YCo3B2 (P6/mmm)
functional: LAK
volume: 11 A^3/atom
observed: volume 11.18 Å³/atom (diffraction)

orthorhombic perovskite sodium magnesium fluoride
functional: r2SCAN+D4
lattice parameter a: 5.473 Å
b lattice parameter: 7.607 Å
c-axis lattice parameter: 5.308 Å
observed: a = 5.484, b = 7.651, c = 5.345 Å (200 K, diffraction, on the paper's own axes)

LaOs2 (P63/mmc)
functional: r2SCAN0
site-resolved spin magnetic moment of Os: 0.00 Bohr magnetons

monoclinic copper germanium sulfide
functional: OFR2
formation energy from the elements: -0.4 eV per atom
observed: formation enthalpy -213.7 kJ/mol (298 K, EMF)

kotoite-type nickel orthoborate, after r2SCAN+U structural relaxation
functional: r2SCAN+U with independent particles and HSE06's gap
electronic dielectric constant: 3.46

C15 HfZn2
functional: r2SCAN+D4
magnetic moment per atom: 0.3 μB/atom

BaZnF4 (barium zinc fluoride) (Cmc21)
functional: AM05
lattice parameter a: 4.177 Å
b lattice parameter: 14.736 Å
c-axis lattice parameter: 5.882 Å
observed: a = 4.204, b = 14.573, c = 5.848 Å (290 K, diffraction, on the paper's own axes)

phenakite-type FLiBe
functional: r2SCAN+D4
volume: 11 A^3/atom
observed: volume 10.82 Å³/atom (diffraction)

Gd3Ga5O12 garnet
functional: vdW-DF3-opt2
elastic constant C33: 263 GPa
elastic constant C44: 82.4 GPa
elastic constant C66: 82.4 GPa
observed: C44 90.4 GPa (garnet)

OsO4 (osmium tetroxide) (C2/c)
functional: PBE0
calculated smallest direct gap: 5.98 eV

c-boron nitride, geometry optimized with r2SCAN
functional: DFT-HSE06
remark: on the structure from r²SCAN, of the electrons alone, at long wavelengths
refractive index (RI): 2.10
linear birefringence: 0.000
observed: refractive index 2.117 (zincblende, visible range); BN (hexagonal layered (hBN), P63/mmc): size of the birefringence 0.9 (single crystal, at 250 nm, optically negative, imaging spectroscopic ellipsometry)

alpha-Mg3Bi2 (P-3m1)
functional: vdW-DF2
formation energy from the elements: -0.2 eV per atom
observed: formation enthalpy -36.5 kcal/mol

NaB15 (Imma)
functional: RPBE
lattice parameter a: 5.884 Å
b lattice parameter: 10.363 Å
c-axis lattice parameter: 8.474 Å
observed: a = 5.847, b = 10.298, c = 8.415 Å (diffraction, on the paper's own axes)

RbSc(SeO3)2 (P63mc)
functional: optB88-vdW
formation energy from the elements: -1.9 eV per atom

cubic strontium titanate
functional: vdW-DF-cx
bulk modulus K: 184 GPa
observed: bulk modulus 183 GPa (cubic, polycrystal, 293 K)

Ba3Er2P4S16 (Pbcn)
functional: BLYP
remark: 4f levels left out
calculated smallest direct gap: 2.38 eV

perovskite potassium tantalate
functional: LAK
remark: without LO-TO splitting
highest phonon wavenumber at q = 0 (without LO–TO splitting): 527 1/cm
observed: highest zone-centre phonon 543 cm⁻¹ (powder, 300 K, infrared reflectivity)

PrAs (praseodymium arsenide) (Fm-3m)
functional: revPBE+D3
formation energy from the elements: -1.5 eV per atom
observed: formation enthalpy -73.4 kcal/mol (NaCl structure)

Cs2ZnGe3Te8 (P212121)
functional: rev-vdW-DF2
lattice parameter a: 8.183 Å
b lattice parameter: 13.067 Å
c-axis lattice parameter: 18.866 Å
observed: a = 8.134, b = 13.114, c = 18.826 Å (293 K, diffraction, on the paper's own axes)

CaSnO3 (Pnma)
functional: r2SCAN+D4
volume: 12 A^3/atom
observed: volume 12.42 Å³/atom (diffraction)

fluorite calcium fluoride
functional: B3LYP
characteristic Debye temperature Θ: 502 K
observed: Debye temperature 515 K (273 K, from elastic constants)

HoMnO3 (P63cm)
functional: BLYP
lattice parameter a: 6.193 Å
c-axis lattice parameter: 11.576 Å
observed: a = 6.14, c = 11.415 Å (polycrystal, X-ray diffraction)

skutterudite iridium triantimonide
functional: DFT-PBEsol
lattice parameter a: 9.278 Å
observed: a = 9.253 Å

Ba2YGaTe5 (Cmc21), based on the r²SCAN-rVV10 crystal structure
functional: PBE0
calculated smallest direct gap: 1.70 eV
observed: band gap 1.08 eV (powder, diffuse reflectance)